Calculated properties

Task: estimate the r2SCAN0 result for szomolnokite (FeSO4·H2O) in C2/c.
Answer: lattice parameter a 6.958 Å, unit cell dimension b 7.634 Å, c-axis lattice parameter 7.599 Å and lattice angle β 115.97 degrees
In experiments on FeSO4·H2O (C2/c), a = 7.086, b = 7.554, c = 7.78 Å (monoclinic kieserite type (alpha), single crystal, 293 K, C2/c setting, single-crystal XRD, on the paper's own axes).

Q: What does RPBE give for Tl2Cd2(SO4)3 in P213?
A: The lattice parameter a is 10.826 Å.
Measurements on it find a = 10.385 Å (langbeinite).

Q: What does HSE06 give for Cs1 O8 Te3 Y1 in No. 148?
A: The lattice parameter a is 7.323 Å and the c-axis lattice parameter is 29.240 Å.
In the lab, it shows a = 7.377, c = 28.933 Å (298 K, diffraction).

Task: estimate the r2SCAN-L result for zinc-blende GaAs in F-43m.
Answer: lattice parameter a 5.693 Å
In the lab, it shows a = 5.653 Å (cubic zinc blende, XRD peak at bulk reference position).

Q: What does r2SCAN give for Mn3 O8 Ta2 in No. 88?
A: The lattice parameter a is 11.233 Å and the c-axis lattice parameter is 9.797 Å.
Experiment gives it a = 11.213, c = 9.772 Å (100 K, diffraction).

Task: estimate the B3LYP result for RbSc(SeO3)2 in P63mc.
Answer: lattice parameter a 5.654 Å and c-axis lattice parameter 12.911 Å
In the lab, RbSc(SeO3)2 (P63mc) shows a = 5.593, c = 12.233 Å (298 K, diffraction).

Q: What does revPBE+D3 give for zincospiroffite (Zn₂Te₃O₈)?
A: The lattice parameter a is 12.604 Å, the unit cell dimension b is 5.221 Å, the c-axis lattice parameter is 11.804 Å and the lattice angle β is 99.65 degrees.
Experiment gives it a = 12.681, b = 5.2, c = 11.786 Å (single crystal, single-crystal X-ray diffraction, on the paper's own axes).

Q: What does revPBE give for cubic Zr₃N₄?
A: The lattice parameter a is 6.819 Å.
As measured, Zr3N4 (I-43d) has a = 6.74 Å (powder).

Q: What does LAK give for NbPt3 in P21/m?
A: The lattice parameter a is 4.956 Å, the unit cell dimension b is 5.639 Å, the c-axis lattice parameter is 9.458 Å and the lattice angle β is 100.63 degrees.
When it is measured, b = 5.537 Å (on the paper's own axes).

Task: estimate the r2SCAN0 result for Tl3PS4 in Pnma.
Answer: lattice parameter a 8.891 Å, unit cell dimension b 11.015 Å and c-axis lattice parameter 9.115 Å
Experimentally, Tl3PS4 (Pnma) has a = 8.733, b = 10.849, c = 8.959 Å (diffraction, on the paper's own axes).

Q: What does r2SCAN-L give for Ag1 Bi1 P2 S6 in No. 2?
A: The lattice parameter a is 6.469 Å, the unit cell dimension b is 7.323 Å, the c-axis lattice parameter is 9.765 Å, the angle between the b and c axes is 93.47 degrees, the lattice angle β is 90.56 degrees and the lattice angle γ is 95.82 degrees.
Measurements on Ag1 Bi1 P2 S6 (P-1) find a = 6.383, b = 7.144, c = 9.537 Å (single crystal, 298 K, single-crystal X-ray diffraction, on the paper's own axes).

Q: What does revPBE give for cubanite (CuFe₂S₃)?
A: The lattice parameter a is 6.311 Å, the unit cell dimension b is 11.083 Å and the c-axis lattice parameter is 6.435 Å.
Experiment gives it a = 6.234, b = 11.12, c = 6.468 Å (diffraction, on the paper's own axes).

Q: What does OFR2 give for Fe2 P1 in No. 189?
A: The lattice parameter a is 5.762 Å and the c-axis lattice parameter is 3.394 Å.
When Fe2 P1 (P-62m) is measured, a = 5.87, c = 3.45 Å (C22 type).

Q: What does LAK give for hexagonal WC in P-6m2?
A: The lattice parameter a is 2.926 Å and the c-axis lattice parameter is 2.851 Å.
In the lab, it shows a = 2.91, c = 2.84 Å (hexagonal).

Q: What does MS2 give for Ge1 Te4 Zr1 in No. 36?
A: The lattice parameter a is 3.984 Å, the unit cell dimension b is 16.317 Å and the c-axis lattice parameter is 10.969 Å.
As measured, it has a = 3.979, b = 15.93, c = 10.996 Å (150 K, diffraction, on the paper's own axes).

Task: estimate the vdW-DF2 result for La2 O6 S1 in No. 15.
Answer: lattice parameter a 14.674 Å, unit cell dimension b 4.386 Å, c-axis lattice parameter 8.585 Å and lattice angle β 107.23 degrees
In experiments on La2 O6 S1 (C2/c), a = 14.349, b = 4.285, c = 8.386 Å (powder, neutron and X-ray diffraction, on the paper's own axes).

Task: estimate the BLYP result for orthorhombic SiS₂ (remark: it relaxed far from the starting structure).
Answer: lattice parameter a 10.456 Å, unit cell dimension b 18.296 Å and c-axis lattice parameter 5.692 Å
When it is measured, a = 5.564 Å (structure determination, on the paper's own axes).

Q: What does PBEsol give for O11 Pb2 Se2 V2 in No. 2?
A: The lattice parameter a is 6.813 Å, the unit cell dimension b is 7.153 Å, the c-axis lattice parameter is 9.799 Å, the angle between the b and c axes is 96.85 degrees, the lattice angle β is 93.19 degrees and the lattice angle γ is 95.62 degrees.

Task: estimate the LAK result for B2 ScIr in Pm-3m.
Answer: lattice parameter a 3.243 Å
Measurements on ScIr (Pm-3m) find a = 3.206 Å.

Task: estimate the PBEsol result for cubic SrCl₂.
Answer: lattice parameter a 6.908 Å
Experiment gives it a = 6.99 Å (CaF2 type).

Task: estimate the LDA result for B2 H4 O4 in No. 14.
Answer: lattice parameter a 6.897 Å, unit cell dimension b 7.401 Å, c-axis lattice parameter 6.819 Å and lattice angle β 114.80 degrees

Q: What does RPBE give for Y₃Sc₂Al₃O₁₂ garnet?
A: The lattice parameter a is 12.529 Å.
In the lab, it shows a = 12.324 Å.

Q: What does r2SCANh give for antifluorite Mg2Ge in Fm-3m?
A: The lattice parameter a is 6.356 Å.
Measurements on it find a = 6.391 Å (fluorite or antifluorite).

Task: estimate the OFR2 result for L12 PdCu₃ in No. 221.
Answer: lattice parameter a 3.653 Å
In the lab, PdCu3 (Pm-3m) shows a = 3.65 Å (L1_2).